Computed values

r2SCAN meta-GGA predicts that NaFe4P12 [Im-3, no. 204] has a net magnetization of 0.16 μ_B/atom.
r2SCAN meta-GGA predicts that CuZn2Au3Si2Te8 [P-4] (temperature: 300) has a highest principal lattice thermal conductivity (LTC) at 300 K from an r2SCAN phonon BTE calculation of 0.36 W/(m K), an average lattice thermal conductivity κL at 300 K without isotope scattering (Boltzmann transport equation, r2SCAN) of 0.35 W/(m K), a r2SCAN BTE 4ph share of heat-carrying phonon scattering at T = 300 K of 23.4 %, a phonon MFP at 50% of cumulative κL at 300 K from the Boltzmann transport equation with r2SCAN of 3.9 nm, a κ_lat along the a axis at 300 K from the phonon Boltzmann equation in r2SCAN of 0.36 W/(m K) and a BTE-calculated b-direction phonon thermal conductivity κph at 300 K in r2SCAN of 0.36 W/(m K).
r2SCAN meta-GGA predicts that Mn5Sc2S8 [I4/mmm, no. 139] has a TD-DFT reflectivity R at λ = 58.4 nm of 10.9 %, a TD-DFT reflectivity R at λ = 30.4 nm of 0.37 %, an absorption length at 58.4 nm (TDDFT) of 15.1 nm and an absorption length at 30.4 nm (TDDFT) of 27.5 nm.
r2SCAN meta-GGA gives Ta3Mo4Re2Fe(112) surface [P4/mmm, no. 123] a surface energy per unit area of 3.26 J/m².
r2SCAN meta-GGA predicts that Sc3SiN [Pm-3m, no. 221] has a mean interband contribution to Im ε between 800 and 2500 nm of 16.3, a volume-normalized absorption cross-section of a small spherical particle in water, averaged over λ = 700–1350 nm of 5.6 μm² per μm³ and a volume-normalized absorption cross-section of a small spherical particle in water, averaged over λ = 400–700 nm of 16.6 μm² per μm³.
r2SCAN meta-GGA predicts that Be4GaO4N [Imm2, no. 44] has a crystal density of 3.89 g/cc, an E_compound − E_competing phases of 179 meV atom⁻¹ and an E_coh per atom of 5.75 eV atom⁻¹.
r2SCAN meta-GGA gives LaTaO3(TeO3) [Pna21] a calculated VBM–CBM gap of 3.64 eV.
r2SCAN+rVV10 predicts that Ag3SbSe2S2(230) surface [Pmn21, no. 31] has a surface energy per unit area of 0.39 J/m².
PBE0 gives HfO2 [I4/m] a calculated VBM–CBM gap of 7.09 eV. As measured, HfO2 (amorphous) has a band gap of 5.7 eV (electron energy loss spectroscopy).
r2SCAN+rVV10 gives Rb2ZnGeTe4 [C2/c, no. 15] a net magnetization of 0.00 μ_B/atom.
r2SCAN meta-GGA gives the (105) surface of TaP [I41md] a surface energy per unit area of 2.57 J/m².
isotropic Eliashberg theory in PBEsol gives Sc3ZrNb2N6 [Cmcm] a Tc (isotropic Migdal–Eliashberg) of 1.1 K.
r2SCAN+rVV10 predicts that KNbTe2 [R3m] has an E_f of -0.79 eV atom⁻¹.
r2SCAN meta-GGA predicts that KLaW2O8 (potassium lanthanum tungstate) [I-4, no. 82] has a mean atomic volume of 14.8 Å³ per atom.
r2SCAN meta-GGA predicts that RbHg2GaO4(110) surface [P42/n, no. 86] (remark: may be polar) has a surface energy per unit area of 0.61 J/m².
r2SCAN meta-GGA gives Ta6GaAl3 [Amm2] a mean atomic volume of 16.6 Å³ per atom.
r2SCAN meta-GGA gives (B4P5H20)(BF4) [P1, no. 1] a crystal density of 1.29 g/cc, an E_compound − E_competing phases of -23 meV atom⁻¹ and an E_coh per atom of 3.49 eV atom⁻¹.
r2SCAN+rVV10 predicts that glaserite-type K3NaMo2O8(10-11) surface [P-3m1, no. 164] has a surface energy per unit area of 0.49 J/m².
HSE06 hybrid DFT gives Lu2ZrS5 [C2/m, no. 12] a calculated VBM–CBM gap of 2.22 eV.
r2SCAN meta-GGA predicts that Li3Ga3Ge [P-4m2, no. 115] has a current spin polarisation (positive for majority spin) of 0.00 %, a lowest intraband plasma frequency over all polarization directions of 1.73 eV, a largest principal value of the plasma frequency tensor of 1.74 eV, a ρλ product of 106.7 10⁻¹⁶ Ω m², a ρλ along the best axis of 100.4 10⁻¹⁶ Ω m² and a resistivity–mean free path product along the least favorable axis of 110.1 10⁻¹⁶ Ω m².
r2SCAN meta-GGA predicts that Cu2GeO3 [P-1, no. 2] has a calculated VBM–CBM gap of 0.43 eV.
r2SCAN+rVV10 gives Ta4GeC3 [P63/mmc, no. 194] a bulk modulus of 271 GPa.
r2SCAN+U predicts that CsCuO [P-3m1] has a net magnetization of 0.00 μ_B/atom.
r2SCAN meta-GGA predicts that Ca4HfN4 [P-1] has a crystal density of 4.34 g/cc, an E_compound − E_competing phases of -16 meV atom⁻¹ and an E_coh per atom of 5.11 eV atom⁻¹.
Boltzmann equation in PET-MAD, on a structure that the potential relaxed and DFT didn't gives CoAl5B6O18 [P-3] (temperature: 300) a proportion of heat-carrying phonon scattering due to 4-phonon interactions at 300 K (Peierls-Boltzmann equation, machine-learning force field) of 2.0 %, a Λ50 at 300 K (phonon BTE, MLIP) of 51.1 nm, a 300 K lattice thermal conductivity (LTC) along a from the Peierls–Boltzmann equation using a machine-learned potential of 34.96 W/(m K), a lattice thermal conductivity along the b axis at 300 K from the Boltzmann transport equation with a machine-learning potential of 34.96 W/(m K) and a c-axis phonon thermal conductivity κph at T = 300 K (Boltzmann transport equation, MLFF) of 30.50 W/(m K).
HSE06 hybrid DFT gives Li2BiSbSe2S2 [R-3m, no. 166] a calculated smallest valence-to-conduction band separation at the same k-point of 1.29 eV.
r2SCAN meta-GGA gives DyCoO3 (dysprosium cobaltite) [R-3c, no. 167] a mean atomic volume of 10.1 Å³ per atom. Experimentally, DyCoO3 (Pnma) has a volume of 10.35 Å³/atom (diffraction).
DD-RSH-CAM with spin-orbit coupling predicts that ZnGa2GeN4 [P-42m, no. 111] has a calculated VBM–CBM gap of 3.11 eV. As measured, ZnGa2GeN4 (alloy, P63mc) has a band gap of 3.02 eV.
r2SCAN meta-GGA gives Li5Sr2Mg2O2F9 [P21/m, no. 11] a bulk modulus of 81 GPa.
r2SCAN+rVV10 predicts that PbBeBr4 [I41/amd, no. 141] has a crystal density of 4.92 g/cc and an E_coh per atom of 3.19 eV atom⁻¹.
optB86b-vdW gives ScZr2B2N2 [R-3m, no. 166] a net magnetization of 0.00 μ_B/atom.
r2SCAN meta-GGA predicts that VW4 [R-3m] has a crystal density of 17.00 g/cc, an E_compound − E_competing phases of -3 meV atom⁻¹, an E_coh per atom of 7.39 eV atom⁻¹ and a density of states at the Fermi level of 0.39 per eV per atom.